| crystal | symmetry | system | functional | remark | result | experimental value |
|---|---|---|---|---|---|---|
| As$_5$P | Aem2 | - | DFT (LDA) | - | volume 20.3 Å³/atom | - |
| MgLaCuP2 | P3m1 | - | hybrid DFT (HSE06) | - | calculated E$_g$ (direct) 1.897 eV | - |
| LaAs$_2$ (lanthanum diarsenide) | P2$_1$/c | (001) surface plane, 20.3 Å thick film | BLYP | - | electron affinity 3.05 eV | - |
| NiPdSn8 | C222 | - | PET-OMat-S (machine-learned potential) | - | polycrystalline shear wave velocity 1.600 km s⁻¹; Θ$_D$ (elastic) 184.4 K | - |
| Cd$_4$ZnO$_5$ | R3m | Zn-site Cu ($\mathrm{Cu_{Zn}}$), substitution level 1/4 | DFT (r2SCAN) | - | total magnetization of the cell 1.031 μ_B; highest spin magnetic moment among all atomic sites 0.651 μ_B | - |
| (001) Rh$_4$Pd surface | Immm | 6.7 Å thick film | DFT (r2SCAN) | - | DOS near E$_F$ (about ±0.2 eV) 1.979 states/eV per atom | - |
| RuNiCu2Al4 | Amm2 | neutral Ru vacancy, 32-atom cell | AM05 | - | DOS near E$_F$ (about ±0.4 eV) 0.305 states/eV per atom | - |
| Ag2FeSiS4 | Pc | Bi substituting for Si, 1 in 4 | hybrid DFT (HSE06) | - | calculated widest DOS gap near the Fermi level E$_F$ 1.066 eV; calculated energy gap between occupied and unoccupied states 0.872 eV; total magnetization of the cell 17 μ_B; highest spin magnetic moment among all atomic sites 3.674 μ_B | - |
| Sc$_3$PdCu$_8$ | P3m1 | neutral Pd-on-Cu antisite ($\mathrm{Pd_{Cu}}$) (site 1 of 4), cell size N$_{atoms}$ = 36 | r2SCAN+SOC | - | DOS near E$_F$ (about ±0.4 eV) 0.572 states/eV per atom | - |
| WSTe | - | neutral W-on-Te antisite ($\mathrm{W_{Te}}$) in a sheet, cell size N$_{atoms}$ = 48 | DFT (r2SCAN) | doubtful | electron affinity 4.96 eV | - |
| (010) TaIr$_5$ surface | Cmmm | 17.4 Å thick film | hybrid DFT (HSE06) | - | work function 4.96 eV | - |
| CaScSb | P4/nmm | neutral Sc-on-Ca antisite ($\mathrm{Sc_{Ca}}$), 24 atoms per supercell, pure elements as reference | GAM | doubtful: it includes the strain energy of another functional's geometry | formation energy E$_f$ 0.11 eV | - |
| (110) MnFeAl$_2$ surface | Cmcm | 4.1 Å thick film | hybrid DFT (HSE06) | - | net magnetic moment μ 1.58 μ_B/atom | - |
| CrAsTe | Pca2$_1$ | - | SCAN+rVV10 | - | net magnetic moment μ 1.00 μ_B/atom | - |
| Sc$_5$FeZn$_4$ | P4/mmm | - | SevenNet-l3i5 (machine-learned potential) | - | volume 18.0 Å³/atom | - |
| Ga$_2$PSb | P1 | Ga-site In ($\mathrm{In_{Ga}}$) (site 4 of 6), substitution level 1/12 | PET-OMat-S+D3(BJ) (machine-learned potential) | - | substitution energy 0.39 eV | - |
| Ba$_8$Pt$_3$Pd$_2$ | C2/m | - | r2SCAN+rVV10+SOC | - | DOS near E$_F$ (about ±0.4 eV) 0.520 states/eV per atom | - |
| hexagonal lanthanum(III) oxide | - | La-site Cd ($\mathrm{Cd_{La}}$), substitution level 1/18 | DFT (LDA) | - | total magnetization of the cell 0.999 μ_B; highest spin magnetic moment among all atomic sites 0.150 μ_B | - |
| Zr$_5$AgSn$_3$ | P6$_3$/mcm | Ag-site Cd ($\mathrm{Cd_{Ag}}$), substitution level 1/4 | PET-OMAD-S (machine-learned potential) | - | substitution energy -0.17 eV | - |
| RuPt$_2$CuAl$_2$ | P-4m2 | neutral vacancy on the Cu sublattice ($\mathrm{V_{Cu}}$), cell size N$_{atoms}$ = 24 | r2SCAN+SOC | - | DOS near E$_F$ (about ±0.4 eV) 0.679 states/eV per atom | - |
| alpha-cristobalite SiO2 | P41212 | - | non-SCC DFTB (tight binding) | - | volume 13.5 Å³/atom | volume = 14.36 Å³/atom (301 K, diffraction) |
| FeIr2Pd | R3m | (11-20) surface, 5.4 Å film | HISS | - | DOS near E$_F$ (about ±0.2 eV) 0.364 states/eV per atom; spin polarization around the Fermi energy 25.36 %; highest spin magnetic moment among all atomic sites 3.557 μ_B | - |
| Cs$_2$ZnSi | Cmcm | - | M11 | - | calculated widest DOS gap near the Fermi level E$_F$ 5.197 eV; calculated energy gap between occupied and unoccupied states 5.197 eV | - |
| (101) Au$_5$Ag$_4$Ge surface | P4/mmm | 5.7 Å thick film | PET-OMat-S (machine-learned potential) | - | E$_{surf}$ 0.68 J m-2 | - |
| K2MgC2O6 | R-3m | Na substituting for Mg, 1 in 4 | DFT (r2SCAN) | doubtful: the moment doesn't fit the electron count, so bands are partly filled on this k-mesh | total magnetization of the cell 0.776 μ_B; highest spin magnetic moment among all atomic sites 0.029 μ_B | - |
| KTl | Cmce | neutral vacancy on the K sublattice ($\mathrm{V_{K}}$) (next to 6 K and 4 Tl), cell size N$_{atoms}$ = 24 | WC | doubtful | total magnetization of the cell 0.189 μ_B; highest spin magnetic moment among all atomic sites 0.022 μ_B | - |
| SrSi$_7$P$_{10}$ | P1 | - | LAK | - | formation enthalpy -0.32 eV/atom | - |
| Pd$_3$Au$_{12}$In | P4/mmm | neutral vacancy on the Pd sublattice ($\mathrm{V_{Pd}}$) (site 2 of 2), 32 atoms per supercell, pure elements as reference | DFT-PBEsol | - | formation energy E$_f$ 0.83 eV | - |
| MgZr3 | R-3m | - | EAM (force field) | - | volume 22.7 Å³/atom | - |
| La6ZnBi2 | P-62m | - | DFT-PBEsol | - | min. optical phonon freq. at Γ (imag. as negative) 27.47 cm^-1 | - |
| Ag$_2$MoBr$_6$ | R-3 | - | hybrid DFT (HSE06) | doubtful: it includes the strain energy of another functional's geometry | formation enthalpy -0.61 eV/atom | - |
| MgSc$_4$ZnO$_8$ | R3m | neutral vacancy on the Sc sublattice ($\mathrm{V_{Sc}}$) (6-fold site), cell size N$_{atoms}$ = 28 | hybrid DFT (HSE06) | - | calculated widest DOS gap near the Fermi level E$_F$ 3.075 eV; calculated energy gap between occupied and unoccupied states 1.522 eV; total magnetization of the cell 3 μ_B; highest spin magnetic moment among all atomic sites 0.832 μ_B | - |